Simulation summary

formula & space group & case & method & result & experiment \\
\hline
L12 VCo3 & - & +2% biaxial strain in the (111) plane & PET-MAD-S 1.6 (machine-learned potential) & V/N 11 A^3/atom & unstrained VCo3 (P6/mmm): volume 11.21 Å³/atom (diffraction) \\
Al1 As1 In3 P3 & #8 & +1.2% biaxial strain in the (010) plane & r²SCAN & unit-cell parameter a 8.373 angstrom; unit-cell edge length b 8.196 angstrom; unit-cell parameter c 7.228 angstrom; D_calc 4.420 g/cm3; average nearest-neighbour interatomic distance 2.469 angstrom; distance from aluminum to the closest atom in its first coordination shell 2.392 angstrom & - \\
Li2NiIn & F-43m & - & r²SCAN & bulk elastic modulus 61 GPa & - \\
Bi3InSe6 & R3m & - & GW (G₀W₀@r2SCAN) & calculated energy gap 0.9 eV & Bi1.5In0.5Se3 (alloy, R-3m): band gap 0.6 eV (film, optical) \\